Computed values

Q: What does LDA give for chalcopyrite zinc tin arsenide?
A: The calculated band gap is 0.00 eV.
Experimentally, ZnSnAs2 (I-42d) has a band gap of 0.7 eV.

Task: estimate the r2SCAN result for LiOH (lithium hydroxide) [P4/nmm].
Answer: a-axis lattice constant 3.510 angstrom and cell parameter along the c axis 4.280 angstrom
Experimentally, LiOH (P4/nmm) has a = 3.546, c = 4.334 Å (red PbO type).

Task: estimate the r2SCAN result for delafossite LaCuO2.
Answer: a-axis lattice constant 3.852 angstrom and cell parameter along the c axis 16.890 angstrom
Experimentally, it has a = 3.833, c = 17.092 Å (delafossite).

Q: What does PBEsol give for MnP-type PtGe [Pnma]?
A: The E_f is -0.50 eV atom⁻¹.
As measured, it has a formation enthalpy of -90.79 kJ/mol (direct synthesis calorimetry).

Task: estimate the r²SCAN+rVV10 result for rock salt thorium mononitride.
Answer: E_f -1.80 eV atom⁻¹
Measurements on it find a formation enthalpy of -378.7 kJ/mol (cubic, 298 K).

Task: estimate the rVV10 result for cubic gallium(III) nitride.
Answer: a-axis lattice constant 4.575 angstrom
As measured, it has a = 4.52 Å (cubic, 300 K).

Q: What does PBEsol give for A15 Cr3Ir?
A: The volume is 12.1 Å³/atom.
Experimentally, it has a volume of 12.71 Å³/atom (diffraction).

Q: What does PBE0 give for Rb2AgVS4 [Fddd]?
A: The volume is 29.2 Å³/atom.
In the lab, it shows a volume of 28.16 Å³/atom (diffraction).

Task: estimate the HSE06+D3 result for AlN (aluminum nitride) (remark: the highest of several in any direction).
Answer: LO phonon frequency at Γ 953 cm^-1
Experimentally, it has a zone-centre LO phonon of 912 cm⁻¹ (hexagonal, single crystal, E1, infrared spectroscopy).

Q: What does r2SCAN give for ordered GaSn0.5Ge0.5S3 [Fdd2]?
A: The volume is 24.4 Å³/atom.
As measured, it has a volume of 23.79 Å³/atom (298 K, diffraction).

Q: What does MS2 give for CsCl-type TiCo?
A: The volume is 13.3 Å³/atom.

Q: What does r²SCAN+D4 give for monoclinic KYbW (remark: the highest of several in any direction; with HSE06's ε∞)?
A: The LO phonon frequency at Γ is 951 cm^-1.